Calculated properties

According to DFT (r2SCAN), MoNbSe<sub>2</sub>Te<sub>2</sub> in P3m1 has a density of states N(E) averaged over approximately E<sub>F</sub> ± 0.4 eV of 0.426 states/eV per atom.

When bulk ZnSe0.5Te0.5 (alloy, F-43m) is measured, the band gap is 2.12 eV. According to HSEsol, the (11-20) surface of Zn2SeTe in P3m1 (10.3 Å film) has a calculated smallest valence-to-conduction band gap at the same k-point of 2.546 eV.

At the DFT-PBEsol level, Zn substituting for Ni (next to 4 Co, 4 Fe and 4 Ni) in Fe2Co3Ni3 in P4mm (8.33% Zn) shows a density of states N(E) averaged over approximately E<sub>F</sub> ± 0.4 eV of 0.919 states/eV per atom, a DOS spin polarization near E<sub>F</sub> of -43.70 %, a net spin magnetization integrated over the cell of 45.91 μ_B and a largest atomic spin magnetic moment of 2.660 μ_B.

In the lab, O2Ti (P42/mnm) shows a volume of 10.41 Å³/atom (diffraction). At the DFT-PBE level, O<sub>2</sub>Ti in P3<sub>2</sub>21 shows a mean atomic volume of 20.1 Å³/atom.

According to DFT-PBE, Ru substituting for Co in CoCuAl2 in P4/mmm (12.5% Ru) has a lattice constant a of 2.912 Å, a lattice constant c of 5.959 Å, a doped-site bond distance d<sub>avg</sub>, averaged over the 8 nearest neighbours of 2.527 Å and a ΔV<sub>atom</sub>/V<sub>atom</sub> of 1.033 %.

According to DFT (LDA), the (110) surface plane of ClCsFRb in P4mm (12.6 Å film) has a surface formation energy of 0.15 J/m^2.

Experimentally, CdF2 (Fm-3m) has an ionisation energy of 11.7 eV (photoemission threshold, Ar-sputtered and annealed surface, UPS). According to DFT (r2SCAN), the (111) surface of fluorite CdF2 in Fm-3m (6.2 Å film) has an IP of 8.60 eV.

At the PBE0@PBE level, a sheet of Cd4I3Br3Cl2 shows a calculated band gap of 4.40 eV.

According to DFT-PBEsol, Hg substituting for Al (site 3 of 4) in GaAl2N3 in P3m1 (1 in 16) has a ΔE<sub>sub</sub> of 7.09 eV.

According to DFT (r2SCAN), the Cuᵢ× defect in Pb₃SSeTe in P3m1 (vs. pure elements, 24 atoms/cell) has a ΔE<sub>f</sub> of 1.34 eV.

At the PBE+D3(BJ) level, an As dopant on a Se site in BiSbSeTe<sub>2</sub> in R3m (25% As) shows a calculated HOMO-LUMO energy gap ΔE<sub>HL</sub> of 0.000 eV.

According to PET-MAD-S 1.6 (machine-learned potential), the (001) surface plane of Cs<sub>2</sub>Te in Pnma (5.7 Å film) has a surface formation energy of 0.15 J/m^2.

At the DFT (r2SCAN) level, the (010) surface plane of HfSi<sub>2</sub>Ti in P2<sub>1</sub>/m (3.7 Å film) shows a density of states N(E) averaged over approximately E<sub>F</sub> ± 0.2 eV of 0.590 states/eV per atom.

According to DFT (LDA), the (11-20) surface plane of Br<sub>4</sub>CaSr in R-3m (10.4 Å film) has a surface formation energy of 0.36 J/m^2.

In experiments on undoped O6V2Zn (C2/m), the band gap is 2.09 eV (powder, diffuse reflectance). According to DFT-PBE, a Ti dopant on a vanadium site in O<sub>6</sub>V<sub>2</sub>Zn in C2 (1 in 8) has a calculated maximum bandgap in the neighbourhood of the Fermi energy of 2.343 eV and a calculated HOMO-LUMO energy gap ΔE<sub>HL</sub> of 0.066 eV.

In the lab, GaSe (phase not stated) shows an electron affinity of 3.35 eV. At the DFT (LDA) level, a sheet of δ-GaSe in P63mc (3 layers) shows an E<sub>vac</sub> − E<sub>CBM</sub> of 4.23 eV.

According to DFT-PBE, the (11-20) surface of In2PAs in R3m (4.3 Å film) has a surface formation energy of 0.40 J/m^2.

According to DFT-PBE, a sheet of WTe2 in R3m (1 layer) (remark: doubtful: it includes the strain energy of another functional's geometry) has an enthalpy of formation of -0.06 eV atom⁻¹.

According to SevenNet-0+D3(BJ) (machine-learned potential), HfS<sub>2</sub>Se<sub>2</sub>Sn in P2/m has a mean atomic volume of 23.0 Å³/atom.

At the r2SCAN+D4 level, Ag<sub>2</sub>Al<sub>3</sub>NaO<sub>6</sub> in C2/m (remark: doubtful) shows a directional harmonic mean hole mass ⟨1/m<sub>h</sub>*⟩⁻¹ of 1.166 m₀.

According to DFT-PBEsol, CN<sub>2</sub>Ti<sub>3</sub> in C2/c has a lattice constant a of 5.188 Å, a b-axis lattice constant of 8.978 Å, a lattice constant c of 5.187 Å, a ρ<sub>calc</sub> of 5.359 g/cc, an average nearest-neighbor distance ⟨d<sub>NN</sub>⟩ of 2.105 Å and a ∠(a, c) of the conventional cell of 109.6 °.

At the DFT-PBEsol level, the neutral O vacancy (next to 1 Cu) in Cu<sub>2</sub>GaInO<sub>4</sub> in P-3m1 (32-atom cell) shows a largest atomic shift in the host crystal of 0.294 Å.

According to vdW-DF-C09, a neutral Sn antisite on the Mn site in ilmenite-type MnO<sub>3</sub>Sn (40-atom cell) has a net spin magnetization integrated over the cell of 5 μ_B and a largest atomic spin magnetic moment of 4.507 μ_B.

According to DFT-PBEsol, the (100) surface plane of Mo<sub>3</sub>Ti<sub>2</sub> in C2/m (12.7 Å film) has an electron work function of 3.51 eV.